Simulation summary

| Compound | Symmetry | System | Theory | Remark | Result | experiment |
|---|---|---|---|---|---|---|
| (111)-oriented LiPd$_{3}$ surface | Pm-3m | thickness t = 9.0 Å | DFT (PBE) | - | average DOS within approximately ±0.2 eV of the Fermi level 1.128 states/eV per atom | - |
| Cd3SeTe2 | P3m1 | P substituting for Se (site 2 of 2), 1 in 6 | DFT-LDA | - | calculated largest spacing between adjacent energy levels near the Fermi level 0.263 eV; calculated energy of the lowest unoccupied state relative to the highest occupied state 0.000 eV | - |
| Mg$_{3}$STe$_{2}$ | P3m1 | - | PBE0 | - | calculated largest spacing between adjacent energy levels near the Fermi level 3.210 eV; calculated energy of the lowest unoccupied state relative to the highest occupied state 3.210 eV | - |
| Ge3Si3N8 | Imm2 | Al substituting for Ge (4-fold site), 1 in 6 | DFT (PBE) | doubtful: it includes the strain energy of another functional's geometry | substitution energy -0.95 eV | - |
| L11 PtAg | R-3m | (11-20) surface, 6.9 Å film | DFT (PBEsol) | doubtful | average DOS within approximately ±0.2 eV of the Fermi level 0.572 states/eV per atom | - |
| NiNb$_{4}$Si | P4/mcc | copper-for-nickel substitution (CuNi), 1 out of 4 | DFT (PBEsol) | - | lattice constant a 6.168 Å; c 4.933 Å; average nearest-neighbor distance at the 10-coordinate dopant site 2.591 Å; change in cell volume per atom 0.326 % | - |
| BP | I-4m2 | silicon-for-phosphorus substitution (SiP), +1.6% biaxial strain in the (001) plane, 1/16 doping | DFT (PBE) | - | substitution energy 1.69 eV | - |
| ordered CdSe$_{0.5}$Te$_{0.5}$ | P3m1 | - | PBE+D3(BJ) | - | calculated minimum direct band gap 0.196 eV | - |
| (110)-oriented rock-salt YSb surface | - | thickness t = 10.8 Å | r2SCAN meta-GGA | doubtful: it includes the strain energy of another functional's geometry | γ$_{surf}$ 1.15 J m⁻² | - |
| MgCdSSe | Pmm2 | - | PET-OMat-S (machine-learned potential) | - | G$_{H}$ 16.68 GPa; VRH Young's modulus 44.94 GPa; Poisson's ratio from the Hill-averaged bulk and shear moduli 0.347; speed of sound (longitudinal, polycrystalline) 4.273 km s⁻¹; transverse acoustic velocity v$_{T}$ in polycrystalline form 2.070 km s⁻¹; elastic Debye temperature θ$_{D}$ 232.6 K | - |
| WGeSi | - | (100)-cut slab, approximately 8 Å thick | DFT-LDA | - | work function 5.06 eV | - |
| MoNb | Pm-3m | - | DFT (PBE) | - | lattice constant a 3.225 Å; ρ$_{calc}$ 9.354 g/cm^3; average nearest-neighbour interatomic distance 2.792 Å; smallest interatomic separation 2.792 Å | - |
| (001)-oriented β-Na$_{3}$PS$_{4}$ surface | - | thickness t = 17.3 Å | PBE0@PBE | - | calculated E$_{gap}$ 4.24 eV | bulk Na3PS4 (P-421c): band gap = 4.05 eV (powder, UV-vis diffuse reflectance) |
| HfTeH$_{2}$ | P4/mmm | - | revTPSS | - | average DOS within approximately ±0.4 eV of the Fermi level 0.347 states/eV per atom | - |
| Pb$_{2}$Hf$_{2}$Sr$_{2}$As | Cc | - | MS2 | - | average DOS within approximately ±0.4 eV of the Fermi level 0.635 states/eV per atom | - |
| (001)-oriented Ge-I surface | - | 9.9 Å thick hydrogen-passivated film | DFT (PBEsol) | - | EA 3.62 eV | - |
| pyrite-type RuS$_{2}$ | - | - | DFT-LDA | - | calculated minimum direct band gap 0.865 eV | smallest direct gap = 1.85 eV |
| BiSbTe$_{3}$ | R3m | - | PBE+D3(BJ) | doubtful: the gap is so narrow that the bands may be crossed or inverted | calculated E$_{gap}$ 0.09 eV | - |
| YGaAl4N6 | Cm | neutral N vacancy (site 1 of 6), 36-atom cell | r2SCAN meta-GGA | - | calculated largest spacing between adjacent energy levels near the Fermi level 0.947 eV; calculated energy of the lowest unoccupied state relative to the highest occupied state 0.745 eV | - |
| Ti3C2Ge | P63/mmc | Nb substituting for Ti (6-fold site), 1 in 24 | DFT (PBEsol) | - | substitution energy 0.36 eV | - |
| (11-20)-oriented PbAs$_{2}$O$_{6}$ surface | P-31m | thickness t = 5.0 Å | DFT (PBEsol) | - | ionization energy 6.81 eV | - |
| WTa$_{2}$HfO$_{8}$ | P-1 | - | optB88-vdW | - | formation energy -2.89 eV/atom | - |
| BaAl4 | I4/mmm | (100) surface, 6.8 Å film | PBEsol+D3(BJ) | - | average DOS within approximately ±0.2 eV of the Fermi level 0.627 states/eV per atom | - |
| (11-20)-oriented PtRh surface | R-3m | thickness t = 9.5 Å | RPBE | - | work function 4.81 eV | - |